Calculated properties

Ga<sub>2</sub>AlAs<sub>2</sub>Sb [P3m1] | DFT (r2SCAN) | K<sub>0</sub> 67 GPa
Fe<sub>6</sub>Co<sub>6</sub>PtNi [P4mm] | EAM (force field) | mean atomic volume 11.5 Å³ per atom
SnSi3C2Ge2 [Pm], +3.6% shear strain between [001] and [010] | DFT-LDA | strain energy E<sub>s</sub> 3.771 meV atom⁻¹ | τ 2.208 GPa
GeSi3O8 [C2], +0.8% uniaxial strain along [010] | MACE-MPA-0 (machine-learned potential) | mean atomic volume 15.8 Å³ per atom
PbSiCSn [P3m1], pressure: 3 GPa | rev-vdW-DF2 | density of electronic states g(E) within roughly 0.4 eV on either side of the Fermi level 0.341 states/eV per atom
RbLaSn2O6 [P4/mmm], +0.75% biaxial strain in the (100) plane | DFT (PBEsol) | strain energy E<sub>s</sub> 1.382 meV atom⁻¹ | average in-plane stress (σ<sub>xx</sub> + σ<sub>yy</sub>)/2 (tensile > 0) 2.386 GPa
hcp Cu [P63/mmc], -1% biaxial strain in the (0001) plane | DFT-LDA | theoretical VBM–CBM gap 0.00 eV [expt.: unstrained Cu (phase not stated): band gap = 0 eV (a metal, no gap)]
zinc-blende ZnS [F-43m] | DFT (PBEsol) | K<sub>0</sub> 79 GPa [expt.: bulk modulus = 78 GPa (cubic, 293 K, polycrystal average from single-crystal data)]
CaCd2As2 [P-3m1] | DFT (PBEsol) (remark: without LO-TO splitting) | highest phonon wavenumber at q = 0 (without LO–TO splitting) 186 cm-1
VMoC<sub>2</sub> [P4/mmm], (110)-plane biaxial strain: +1.5% | PET-OMAD-S (machine-learned potential) | strain energy E<sub>s</sub> 8.713 meV atom⁻¹ | average in-plane stress (σ<sub>xx</sub> + σ<sub>yy</sub>)/2 (tensile > 0) 9.429 GPa
MoReS<sub>4</sub> [P-6m2], pressure: 1.5 GPa | optB88-vdW | density of electronic states g(E) within roughly 0.2 eV on either side of the Fermi level 0.638 states/eV per atom
Al<sub>2</sub>TeSe [R3m] | PBE+D3(BJ) | directional harmonic mean hole mass ⟨1/m<sub>h</sub>*⟩⁻¹ 0.329 mₑ | G<sub>Hill</sub> 17.05 GPa | Hill Young's modulus E<sub>H</sub> 42.56 GPa | single-crystal elastic constant C11 80.82 GPa | single-crystal elastic constant C12 20.91 GPa
CaAgAs [P6<sub>3</sub>/mmc], in the CaAuAs lattice | SevenNet-0 (machine-learned potential) | K<sub>0</sub> 49 GPa
BiTaO4 [Cmc21] | HSE06@PBE | theoretical smallest valence-to-conduction band gap at the same k-point 4.675 eV [expt.: BiTaO4 (P-1): band gap = 3.06 eV (powder, UV-vis diffuse reflectance)]
SnBi<sub>4</sub>Te<sub>7</sub> [P-3m1], +3.6% biaxial strain in (0001), no Poisson relaxation | rev-vdW-DF2 (remark: doubtful: the gap is so narrow that the bands may be inverted) | directional harmonic mean hole mass ⟨1/m<sub>h</sub>*⟩⁻¹ 0.137 mₑ
KSrBr<sub>3</sub> [P4/mbm] | PBE+D3+SOC (remark: doubtful: it includes the strain energy of another functional's geometry) | ΔH<sub>f</sub> -2.35 eV/atom
In<sub>3</sub>AlP<sub>3</sub>As [Pmmm] | DFT (PBE) | lattice constant a 3.850 Å | b lattice parameter 5.517 Å | unit-cell parameter c 7.832 Å | mass density 5.383 g/cm^3 | average distance from each atom to its closest neighbor 2.657 Å
Ru<sub>3</sub>WO<sub>8</sub> [R-3], (0001)-plane biaxial strain: +2.4% | rSCAN | density of electronic states g(E) within roughly 0.4 eV on either side of the Fermi level 0.629 states/eV per atom
Mg<sub>4</sub>S<sub>2</sub>SeTe [P3m1] | MACE-MPA-0 (machine-learned potential) (remark: without LO-TO splitting) | highest phonon wavenumber at q = 0 (without LO–TO splitting) 364 cm-1
CuPt-ordered InGaAs<sub>2</sub> | DFT (PBEsol) (remark: without LO-TO splitting) | highest phonon wavenumber at q = 0 (without LO–TO splitting) 246 cm-1
PbGeSi<sub>4</sub>N<sub>8</sub> [Pm] | DFT (PBE) | electron effective mass 0.51 mₑ
NbW<sub>2</sub>S<sub>5</sub>Se, 2D sheet, uniaxial ε = +3% along the shortest lattice translation | rev-vdW-DF2 (remark: doubtful) | WF 5.87 eV
AgScO<sub>2</sub> [R3m] | MACE-MPA-0 (machine-learned potential) | mean atomic volume 13.7 Å³ per atom
Ge<sub>2</sub>Pb<sub>3</sub>C<sub>3</sub>Sn<sub>2</sub> [R3m] | optB88-vdW | theoretical VBM–CBM gap 0.00 eV
MnFe<sub>2</sub>Ni<sub>9</sub> [Cmmm], (001)-plane biaxial strain: -1.5% | DFT (PBE) | density of electronic states g(E) within roughly 0.4 eV on either side of the Fermi level 0.800 states/eV per atom | near-E<sub>F</sub> spin polarization -33.03 % | largest local spin magnetic moment μ<sub>spin</sub> 3.161 μB
MoGeSi [I4mm], +1.5% biaxial strain in (001), no Poisson relaxation | DFT (PBEsol) (remark: doubtful) | density of electronic states g(E) within roughly 0.2 eV on either side of the Fermi level 0.121 states/eV per atom
NbPCl [P-6m2], on the lattice of NbPBr | PBE+D3(BJ) | theoretical VBM–CBM gap 0.00 eV
gamma-copper(I) bromide | MACE-MPA-0 (machine-learned potential) | mean atomic volume 23.7 Å³ per atom [expt.: volume = 23.03 Å³/atom (diffraction)]
Pb<sub>2</sub>RuTaO<sub>6</sub> [P4/mmm] | MACE-MPA-0 (machine-learned potential) | ΔH<sub>f</sub> -1.76 eV/atom
AuAlTe<sub>2</sub> [P3m1], -3.6% biaxial strain in (0001), no Poisson relaxation | DFT (PBE) | density of electronic states g(E) within roughly 0.2 eV on either side of the Fermi level 0.283 states/eV per atom | mean magnitude of the group velocity on the Fermi surface 3.616 10⁵ m/s
NbMn2 [P63/mmc] | DFT (PBE) (remark: doubtful: it includes the strain energy of another functional's geometry) | ΔH<sub>f</sub> -0.17 eV/atom [expt.: formation enthalpy = -45.2 kJ/mol, or -0.156 eV per atom (at 298 K, by drop calorimetry)]
ReSTe [F-43m] | revPBE (remark: doubtful: the gap is so narrow that the bands may be crossed or inverted) | theoretical smallest valence-to-conduction band gap at the same k-point 0.680 eV